- tetragonal PaC2 in I4/mmm: r²SCAN lattice constant a 3.623 Å, lattice constant c 6.095 Å, density 10.59 g/cm³, mean distance to the nearest neighbour 1.696 Å, shortest distance between two atoms 1.360 Å [experiment: a = 3.61, c = 6.11 Å (tetragonal)]
- Y3Sc4N7 in R3m, Pb substituting for Sc (site 2 of 4), 1 in 12: r²SCAN lattice constant a 3.323 Å, lattice constant c 56.86 Å, mean distance from the doped site to its 6 nearest neighbours 2.427 Å, change in volume per atom 1.398 %
- trigonal In3P2As in P3m1: GGA-PBEsol lattice constant a 4.203 Å, lattice constant c 10.30 Å
- PbSrNb2O6 in Cmmm, N substituting for O (2-fold site), 1 in 18: r²SCAN lattice constant a 5.719 Å, lattice constant b 5.710 Å, lattice constant c 8.126 Å, mean distance from the doped site to its 2 nearest neighbours 2.037 Å, change in volume per atom -0.001 %
- orthorhombic PdS2 in Pbca: DFT-LDA lattice constant a 5.465 Å, lattice constant b 5.526 Å, lattice constant c 7.002 Å [experiment: a = 5.46, b = 5.541, c = 7.531 Å (diffraction, on the paper's own axes)]
- CaCu5-type LaCu5 in P6/mmm, hafnium on the lanthanum site, 25% Hf: r²SCAN lattice constant a 5.050 Å, lattice constant c 4.080 Å, mean distance from the doped site to its 18 nearest neighbours 3.065 Å, change in volume per atom -3.611 %
- tetragonal Al2AsSb in P-4m2, sulfur on the arsenic site, 1 in 8: GGA-PBEsol lattice constant a 4.202 Å, lattice constant c 5.851 Å, mean distance from the doped site to its 4 nearest neighbours 2.481 Å, change in volume per atom -0.699 %
- monoclinic As2Te3 in C2/m: PBE+D3(BJ) lattice constant a 14.06 Å, lattice constant b 4.034 Å, lattice constant c 9.729 Å, β of the conventional cell 96.29 ° [experiment: a = 14.4 Å (300 K, on the paper's own axes)]
- orthorhombic KYOS in Pmm2, chlorine on the oxygen site, 12.5% Cl: GGA-PBEsol lattice constant a 3.826 Å, lattice constant b 4.260 Å, lattice constant c 6.687 Å, mean distance from the doped site to its 2 nearest neighbours 2.742 Å, change in volume per atom 4.095 %
- rhombohedral Hg2PBr in R3m: PBE+D3(BJ) lattice constant a 4.334 Å, lattice constant c 22.00 Å, density 7.130 g/cm³, mean distance to the nearest neighbour 2.578 Å, mean spacing of the layers 7.332 Å
- TiCoSi in P-62m, Ge substituting for Si (next to 6 Co and 3 Ti), 11.1% Ge: GGA-PBE lattice constant a 6.027 Å, lattice constant c 3.736 Å, mean distance from the doped site to its 9 nearest neighbours 2.498 Å, change in volume per atom 0.792 %
- orthorhombic LiCl in Immm, under +1.6% of biaxial strain in the (110) plane: GGA-PBEsol lattice constant a 3.560 Å, lattice constant b 3.636 Å, lattice constant c 5.142 Å
- tetragonal HfZr3O8 in I-42m: GGA-PBEsol lattice constant a 5.063 Å, lattice constant c 10.34 Å
- ZrTiSi2, (010) thin film, about 14 Å thick (on the ordered crystal's own axes): GGA-PBE lattice constant a 3.728 Å, lattice constant b 5.183 Å, mean distance to the nearest neighbour 2.523 Å, height between the outermost atoms 11.98 Å
- monoclinic ZrTiO4 in P21/m: GGA-PBEsol lattice constant a 6.194 Å, lattice constant b 3.849 Å, lattice constant c 9.369 Å, density 3.021 g/cm³, mean distance to the nearest neighbour 1.887 Å, β of the conventional cell 91.72 ° [experiment: ZrTiO4 (orthorhombic, Pbcn): density = 5.15 g/cm³ (theoretical density from unit cell)]
- monoclinic Sn2GeSiO8 in C2: GGA-PBEsol lattice constant a 7.004 Å, lattice constant b 6.991 Å, lattice constant c 7.677 Å
- zeta-Nb4C3, silicon on the carbon site (site 2 of 2), 1 in 12: GGA-PBEsol lattice constant a 3.157 Å, lattice constant c 30.77 Å, mean distance from the doped site to its 6 nearest neighbours 2.402 Å, change in volume per atom 3.321 %
- orthorhombic NbTi3Si2Ge2 in Pmmm, antimony on the silicon site, 25% Sb: GGA-PBEsol lattice constant a 3.634 Å, lattice constant b 4.627 Å, lattice constant c 7.539 Å, mean distance from the doped site to its 12 nearest neighbours 2.895 Å, change in volume per atom 4.341 %
- B2 MgAu in Pm-3m, copper on the gold site, 1 in 16: r²SCAN lattice constant a 3.258 Å, mean distance from the doped site to its 8 nearest neighbours 2.807 Å, change in volume per atom -0.734 %
- tetragonal MgZnO2 in P-4m2, aluminum on the magnesium site, 1 in 8: GGA-PBE lattice constant a 3.280 Å, lattice constant c 4.558 Å, mean distance from the doped site to its 4 nearest neighbours 1.814 Å, change in volume per atom 0.071 %
- tetragonal Co2B in I4/mcm, palladium on the cobalt site, 25% Pd: GGA-PBEsol lattice constant a 5.063 Å, lattice constant c 4.330 Å, mean distance from the doped site to its 15 nearest neighbours 2.518 Å, change in volume per atom 10.17 %
- triclinic Ge11Si3 in P1, indium on the germanium site (site 6 of 11), 1 in 22: r²SCAN lattice constant a 3.966 Å, lattice constant b 6.919 Å, lattice constant c 12.05 Å, mean distance from the doped site to its 4 nearest neighbours 2.590 Å, change in volume per atom 1.632 %
- CsCl-type ScRu, tantalum on the scandium site, 1 in 16: GGA-PBEsol lattice constant a 3.166 Å, mean distance from the doped site to its 8 nearest neighbours 2.679 Å, change in volume per atom -0.207 %
- TeO2 in P43212: GGA-PBEsol lattice constant a 4.821 Å, lattice constant c 7.446 Å [experiment: a = 4.81, c = 7.613 Å (paratellurite, tetragonal)]